Computed values

Q: What does r2SCAN+D3(BJ) give for C7H5Br2NO2 in P-1, #2 (under an applied pressure of 4.5 GPa)?
A: The computed band gap is 2.63 eV.

Task: estimate the HSE06 result for SbTeSe3 in P21/m, #11.
Answer: computed band gap 0.00 eV

Q: What does PBEsol give for titanium niobium tantalum silicide (TiNb2TaSi4) in Pmm2, #25 (same cell size and shape as TiMo2TaSi4)?
A: The computed band gap is 0.00 eV.

Q: What does PBEsol give for rock-salt ZnS in Fm-3m (-1.6% biaxial strain in the (001) plane)?
A: The computed band gap is 0.00 eV.
In the lab, unstrained ZnS (phase not stated) shows a band gap of 3.8 eV (direct).

Task: estimate the HISS result for C6H4ClNO2 in P-1 (at 1.5 GPa).
Answer: computed band gap 4.78 eV

Task: estimate the PBEsol+D3(BJ) result for magnesium cadmium sulfide (MgCdS2) in P3m1, #156.
Answer: computed band gap 1.81 eV

Task: estimate the DD-r2SCANH result for C7H11NO4 in P21, #4.
Answer: computed band gap 8.63 eV

Task: estimate the GW (G0W0@r2SCAN) result for CO2 (carbon dioxide) in P42/mnm, #136 (under an applied pressure of 2 GPa).
Answer: computed band gap 10.59 eV

Q: What does DD-RSH-CAM give for BaPbHgO2Cl2 in Cm, #8?
A: The computed band gap is 5.14 eV.

Q: What does HSE06 give for cesium indium chloride (CsInCl3) in R-3, #148?
A: The computed band gap is 2.17 eV.
In experiments on CsInCl3 (charge-ordered distorted double perovskite, I4/m), the optical gap is 3.0 eV (300 K, optical absorbance).

Q: What does r²SCAN give for wurtzite cadmium telluride (-1.6% equibiaxial strain in (10-10))?
A: The computed band gap is 1.22 eV.
Experimentally, CdTe (P63mc) has a band gap of 1.47 eV (film, UV-Vis absorption).

Q: What does HISS give for Ni8Zn in I4/mmm (remark: doubtful: the cell isn't fully relaxed)?
A: The computed band gap is 0.00 eV.